Simulation summary

| Crystal | Symmetry | Method | Remark | Result | experimental value |
|---|---|---|---|---|---|
| orthorhombic ScPoI | No. 59 | r2SCAN+rVV10 | - | m_e* 0.82 m_e | - |
| tetragonal Ag4MgCa5 | No. 123 | DFT (r2SCAN) | - | hyperbolic spectral bandwidth Δ(ħω) 0.00 eV; mean interband ε″ (800–2500 nm) 7.9 | - |
| orthorhombic Ru3MoNb4 | No. 47 | DFT (r2SCAN) | metallic, and in good metals electrons carry most of the heat | B/G ratio 3.11; longitudinal sound velocity 5.88 km s⁻¹; transverse sound velocity 2.79 km s⁻¹; v_m 3.14 km s⁻¹; T_D 371 K; glass limit of κ_lat 1.0 W/mK | - |
| tetragonal Sn2Rh4Sr | No. 136 | DFT (r2SCAN) | - | NN Rh–Rh separation 2.64 Å; nearest-neighbour Rh–Sn distance 2.67 Å; nearest-neighbour Sr–Sn distance 3.15 Å | - |
| V2Si2O7 | P-1 | r2SCAN+U shifted to the HSE06 gap | - | refractive index at 589 nm in a direction 46° from the a axis 1.79; refractive index (589 nm, 47° from c) 1.90; refractive index at 589 nm in a direction 37° from the b axis 1.96 | - |
| orthorhombic Ga9Ni2Ba3 | No. 71 | DFT (r2SCAN) | - | hyperbolic spectral bandwidth Δ(ħω) 0.00 eV; mean interband ε″ (800–2500 nm) 35 | - |
| orthorhombic bismuth orthoniobate | - | GW (G0W0@r2SCAN) | - | calculated minimum direct energy gap 4.60 eV; spectral weight of the quasiparticle peak at the VBM 0.74; QP weight at the CBM 0.80; calculated fundamental gap including spin–orbit effects 4.32 eV; calculated spin-orbit-corrected direct band-gap energy 4.38 eV | optical gap 3.08 eV (at an unstated temperature, by diffuse reflectance, on a polycrystal); BiNbO4 (P-1): band gap 3.36 eV (powder, diffuse reflectance) |
| rhombohedral TlLi2NaBr6 | No. 146 | r2SCAN+rVV10 shifted to the HSE06 gap | - | static index of refraction (electronic only) 2.02; optical permittivity ε_opt 4.10; refractive index at 589 nm 2.18; long-wavelength refractive-index anisotropy 0.017; birefringence at 589 nm 0.020; direct absorption edge (α = 1 μm⁻¹) 2.63 eV | - |
| monoclinic CdSeCl | No. 10 | r2SCAN+rVV10 | - | m_e*[010] 0.41 m_e; electron effective mass along an axis tilted 3 degrees from [101] 0.46 m_e; electron effective mass along an axis tilted 18 degrees from [10−1] 0.54 m_e | - |
| orthorhombic In3Cu | No. 62 | DFT (r2SCAN) | - | Cu 3d contribution to N(E_F) in states per eV per Cu atom 0.086; In 5s contribution to N(E_F) in states per eV per In atom 0.13; In 5p contribution to N(E_F) in states per eV per In atom 0.27 | - |
| orthorhombic GaScGe | No. 65 | DFT (r2SCAN) | - | bare plasma frequency ω_pl 5.48 eV; √⟨v_F²⟩ 6.96 ×10⁵ m/s; product of resistivity and mean free path 12.1 ×10⁻¹⁶ Ω m²; ω_p,min 5.11 eV; maximum plasma frequency 5.73 eV; ρλ product along the best axis 10.5 ×10⁻¹⁶ Ω m² | - |
| monoclinic Ru5Mn2Cr | No. 8 | DFT (r2SCAN) | - | net spin moment 0.00 Bohr magnetons per atom | - |
| monoclinic ordered YZnIn0.5Al0.5 | No. 8 | DFT (r2SCAN) | - | Y 4d contribution to N(E_F) in states per eV per Y atom 0.96; Zn 3d contribution to N(E_F) in states per eV per Zn atom 0.014; In 5s contribution to N(E_F) in states per eV per In atom 0.009; In 5p contribution to N(E_F) in states per eV per In atom 0.23; Al 3p contribution to N(E_F) in states per eV per Al atom 0.26 | - |
| tetragonal Ni2SrAs2 | No. 129 | DFT (r2SCAN) | - | reflectivity at 450 nm 24 %; reflectivity at 550 nm 45 %; reflectivity at 633 nm 52 %; reflectivity at 650 nm 53 % | - |
| monoclinic PuAgCs2I6 | No. 12 | r2SCAN+rVV10 | - | m_e* 15.00 m_e | - |
| cubic Mn3SrTl4F12 | No. 229 | hybrid DFT (HSE06) | - | magnitude of the largest Mn magnetic moment within atomic spheres 4.18 μ_B | - |